Simulation summary

crystal & symmetry & system & method & remark & calculated E$_{gap}$ [eV] & expt. \\
\hline
scheelite calcium tungstate(001) surface & - & 11.5 Å film & HSE06@PBE & - & 5.8 & - \\
galena (lead sulfide) & - & (001) facet, 5.9 Å film & HSE06 hybrid DFT & - & 2.2 & bulk PbS (Fm-3m): band gap = 0.41 eV (bulk) \\
ordered SnS$_{1.5}$Se$_{0.5}$ & C2/m, #12 & two-dimensional structure, 1 layer & DFT-LDA & - & 0.9 & - \\
ordered BaTe$_{0.25}$S$_{0.75}$ & Pm$\bar{3}$m, #221 & - & GLLB-SC & - & 3.6 & - \\
beta-gallium selenide & - & two-dimensional structure, 1 layer & HSE06@PBE & - & 2.9 & GaSe (P63/mmc): band gap = 2.3 eV (film, 3 layers, 77 K, scanning tunnelling spectroscopy) \\
GaAlNAs & P3m1 & (11-20) surface, 7.0 Å film & DFT (PBEsol) & - & 0.9 & - \\
NiRu(100) surface & C2/m, #12 & 16.7 Å film & DFT (PBE) & - & 0.0 & - \\
Ge2Si & Pmn21 & - & HSE06 hybrid DFT & - & 1.1 & - \\
Pb6S5Se & C2/m & (100) surface, 6.4 Å film & HSE06 hybrid DFT & - & 0.6 & - \\
wurtzite SnC & P63mc & (11-20) surface, 7.1 Å film, hydrogen-capped & HSE06@PBE & - & 3.5 & - \\
Sc2Ge2Se5 & P-3m1 & sheet, 2 layers & HSE06 hybrid DFT & - & 1.3 & - \\
ordered Ga$_{0.75}$Al$_{0.25}$As(010) surface & Cm, #8 & 6.1 Å film & DFT (PBE) & - & 0.4 & Ga0.75Al0.25As (alloy, F-43m): band gap = 1.81 eV (film, 300 K, direct, reflectivity) \\
fluorite-type cobalt disilicide(111) surface & - & 9.2 Å film & RPBE & - & 0.0 & - \\
CaC2 & I4/mmm & - & HSE06 hybrid DFT & - & 2.6 & - \\
zirconia (ZrO$_2$) & - & (100) thin film, about 8 Å thick, with Se for the outermost O & HSE06@PBE & doubtful: the cells may differ in a second way, such as a distortion that only some of them made, so their differences needn't come from the stated change & 3.0 & - \\
BiSb & R3m & (11-20) surface, 8.9 Å film & HSEsol & - & 0.3 & - \\
B19 AuTi(110) surface & Pmma, #51 & 4.9 Å film & DFT (PBEsol) & - & 0.0 & - \\
HfNCl & Pmmn & sheet, 1 layer & PBE0@PBE & - & 4.0 & bulk HfNCl (β, R-3m): band gap = 3.5 eV (indirect, approximate) \\
ordered AlAs$_{0.5}$P$_{0.5}$ & P$\bar{4}$m2, #115 & - & PBE0@PBE & - & 2.5 & - \\
NbZrCN(110) surface & P4/mmm, #123 & 4.6 Å film & DFT (PBE) & - & 0.0 & - \\
Ge2NBr & - & sheet & SCAN & - & 1.2 & - \\
silver chloride (AgCl) & F$\bar{4}$3m, #216 & - & GFN1-xTB (tight binding) & - & 2.6 & AgCl (rock-salt, Fm-3m): band gap = 3.2 eV (300 K, indirect) \\
NbTaYLaO$_8$ & C2, #5 & - & vdW-DF-cx & - & 3.7 & - \\
AsP & R3m, #160 & - & LDA (VWN) & - & 0.0 & AsP (alloy, Cmce): band gap = 0.23 eV (FTIR absorption) \\
CsCl-type cobalt monosilicide(110) surface & Pm$\bar{3}$m, #221 & 11.7 Å film & vdW-DF & - & 0.0 & - \\
FeSi-type RuSi & P213 & - & HSE06 hybrid DFT & doubtful: the step to a band edge, which was taken from another method's bands, may not hold here & 0.7 & band gap = 0.26 eV (electrical transport) \\
ordered Mg$_2$Si$_{0.5}$Ge$_{0.5}$ & P4/mmm, #123 & - & PW91 & doubtful: the gap is so narrow that the bands may be crossed or inverted & 0.1 & - \\
SrBiSbO6 & P312 & (11-20) surface, 10.9 Å film & HSE06@PBE & - & 2.8 & - \\
cadmium oxide (CdO) & - & (001) thin film, about 12 Å thick, with Cu for the outermost Cd & HSE06 hybrid DFT & - & 0.0 & - \\
silicon-I(111) surface & - & 12.6 Å film, hydrogen-capped & r2SCAN meta-GGA & - & 1.2 & bulk Si (diamond structure, Fd-3m): band gap = 1.12 eV \\
Ga3NAs2 & Imm2 & (100) surface, 3.8 Å film & DFT-LDA & - & 1.9 & - \\
ordered Mg$_{0.5}$Zn$_{0.5}$Se(10$\bar{1}$0) surface & P6$_3$mc, #186 & 7.2 Å film & PBE0@PBE & - & 3.5 & - \\